[SevenNet-0 (machine-learned potential)] RuB [P-6m2], (11-20) surface, 7.1 Å film: surface energy per unit area = 2.47 J/m^2
[HSE06+D3] Hf2S6Sn [P-31m], free-standing 2D crystal, 2 layers: ionisation energy = 7.25 eV
[LDA] AsIn2Sb [P4/nmm], N_As center, 1 in 8 (remark: doubtful: it includes the strain energy of another functional's geometry): substitution energy = 1.64 eV
[r2SCAN] Ru5ScV4(110) [P4/mmm], 4.2 Å film: surface energy per unit area = 2.29 J/m^2
[HISS+SOC] ScPtGa [Pnma]: calculated band-gap energy = 0.00 eV
[MACE-MPA-0 (machine-learned potential)] double perovskite Ba2INaO6(110), 5.9 Å film: surface energy per unit area = 0.87 J/m^2
[HSE06] Li2O (lithia) [P4_2/mnm], (001) surface plane, 4.6 Å film: calculated band-gap energy = 3.90 eV [measured: bulk Li2O (Fm-3m): optical gap = 6.6 eV (optical absorption)]
[SevenNet-l3i5 (machine-learned potential)] GeRu5Ti4(101) [P4/mmm], 9.0 Å film: surface energy per unit area = 2.16 J/m^2
[r2SCAN] FrKI2 [R-3m]: average volume per atom = 52.9 Å³ per atom
[LDA] PdIn [Pm-3m], Mn substituting for Pd, 1 in 16: electronic DOS in a window of about ±0.4 eV centered on the Fermi energy = 0.404 states/eV per atom, spin polarisation of the electronic states near the Fermi level = -12.52 %, maximum local spin moment = 3.407 Bohr magnetons
[PBEsol] AlPtTa [F-43m]: longitudinal wave speed cL in a polycrystal = 4.942 km/s, shear sound speed (polycrystalline) = 2.611 km/s, θD^el = 331.0 K
[r2SCAN] Ca5Ge3H [I4/mcm], neutral Ge vacancy (9-fold site), 36-atom cell, from the pure elements: defect formation energy = 1.28 eV